Task: estimate the r2SCAN meta-GGA result for a sheet of CdF2 (+1.6% uniaxial strain along a shortest lattice vector).
Answer: ionisation energy 9.1 eV

Q: What does PET-OMat-S (machine-learned potential) give for ordered In₀.₂₅Ga₀.₇₅P₀.₇₅Sb₀.₂₅ (Pmm2) (uniaxial [100] strain of -2.4%)?
A: The atomic volume is 24 Å^3/atom.

Task: estimate the DFT-LDA result for VNbCN (P3m1) (under biaxial strain of +1.5% in the (0001) plane).
Answer: near-Fermi-level density of states (DOS, window half-width ≈ 0.2 eV) 0.563 states/eV per atom and average Fermi velocity 3.412 10⁵ m/s

In the lab, WC (P-6m2) shows a volume of 10.38 Å³/atom (300 K, diffraction).
Q: What does DFT (PBEsol) give for WC (P6₃mc)?
A: The atomic volume is 12 Å^3/atom.